Formula; Symmetry; System; Functional; Remark; Result; experimental value
hexagonal ZrTaAlC; P-6m2; -; GGA-PBEsol; without LO-TO splitting; highest-frequency Γ mode without LO–TO splitting 634 cm^-1; -
monoclinic YNbSe4; C2/c; -; LDA; doubtful: it includes the strain energy of another functional's geometry; E_f -1.09 eV per atom; -
monoclinic CuInAg; P21/m; -; MACE-MPA-0 (machine-learned potential); -; incompressibility 77 GPa; -
orthorhombic YLuZrP3; Cmcm; -; r²SCAN; -; calculated energy band gap 0.00 eV; -
cubic red copper oxide; Pn-3m; under uniaxial strain of +1.5% in the [110] direction; GGA-PBEsol; -; V/N 12.6 A^3/atom; unstrained Cu2O (Pn-3m): volume 12.96 Å³/atom (diffraction)
tetragonal Cs2NaAlBr5F; I4mm; -; GGA-PBEsol; -; electron effective mass 0.35 mₑ; -
Zn2Ga2O5; R3m; -3% biaxial strain in the (10-10) plane; HSE06; -; "calculated minimum direct energy gap 3.121 eV; E_strained − E_unstrained 14.53 meV atom⁻¹; average in-plane normal stress (+ tensile, − compressive) -7.088 GPa"; -
tetragonal Ta2Ru; P4/mmm; -; HSE06; -; density of states within about 0.2 eV of the Fermi energy 0.517 states/eV per atom; -
cubic AcSCl; F-43m; ε_biax = +0.5% in the (111) plane; HSE06; -; calculated energy band gap 4.75 eV; -
tetragonal TiNbIn2; P4/mmm; -; PET-OMAD-S (machine-learned potential); without LO-TO splitting; highest-frequency Γ mode without LO–TO splitting 258 cm^-1; -
hexagonal chromium diarsenide; P-6m2; -; PET-OMat-S+D3(BJ) (machine-learned potential); without LO-TO splitting; highest-frequency Γ mode without LO–TO splitting 353 cm^-1; -
tetragonal Mg3GaN3; P4/mmm; -; r²SCAN; -; V/N 11.9 A^3/atom; -
rhombohedral Nb5Ta2; R-3m; -; PET-OMAD-S (machine-learned potential); -; V/N 17.6 A^3/atom; -
rhombohedral Ca2Cu3Si; R-3m; lattice parameters set to Ca2Ir3Si values; MS2; -; calculated energy band gap 0.00 eV; -
trigonal BaSrGa4O8; P-31m; lattice parameters set to BaSrAl4O8 values; RS-DDH; -; calculated energy band gap 6.11 eV; -
Na2YBiTe2Se2; P2/m; -; LDA; -; electron effective mass 0.19 mₑ; -
Rb2Na2SeTe; P4mm; on the lattice of Cs2Na2SeTe; SCAN; -; calculated minimum direct energy gap 2.220 eV; -
ZrGeC2; P3m1; -; GGA-PBEsol; -; incompressibility 149 GPa; -
orthorhombic TaRu4Al3; Pmmm; -; SCAN; -; V/N 13.7 A^3/atom; -
tetragonal Sr2PoS; P4/mmm; -; GGA-PBEsol; -; V/N 33.0 A^3/atom; -
CoCu5; C2/m; -; PBEsol+SOC; -; magnetization M 0.25 Bohr magnetons per atom; -
tetragonal ZnPbP2; P-4m2; -; LAK; -; E_f -0.10 eV per atom; -
monoclinic YAl2GaN4; Pm; -; GGA-PBEsol; -; calculated minimum direct energy gap 2.658 eV; -
hexagonal MoTaSe4; P-6m2; lattice parameters set to MoVSe4 values; HSE06+D3(BJ); -; density of states within about 0.2 eV of the Fermi energy 0.349 states/eV per atom; -
FeCuB2; Imm2; -; MACE-MPA-0 (machine-learned potential); -; lowest q = 0 optical phonon frequency ν_opt (minus sign if imaginary) 132.8 cm^-1; -
La4Sc2O9; P3m1; on the lattice of La4Y2O9; GGA-PBEsol; -; calculated minimum direct energy gap 3.093 eV; -
trigonal AlBP2; P3m1; at 10 GPa; PBEsol+D3(BJ); -; V/N 14.2 A^3/atom; -
trigonal Hf2CN4; P-3m1; -; GGA-PBEsol; -; lowest q = 0 optical phonon frequency ν_opt (minus sign if imaginary) 113.8 cm^-1; -
ZrScRu2Co4C2; I4/mmm; -; MS0; doubtful: it includes the strain energy of another functional's geometry; E_f -0.22 eV per atom; -
Al5P2AsN2; I-4m2; at 6 GPa; r2SCAN+D4; -; V/N 15.2 A^3/atom; -
rhombohedral SnGe6Pb; R3m; -; LDA; -; density of states within about 0.2 eV of the Fermi energy 0.216 states/eV per atom; -
AlNi2Cu3; P6/mmm; -; GGA-PBEsol; -; V/N 12.4 A^3/atom; -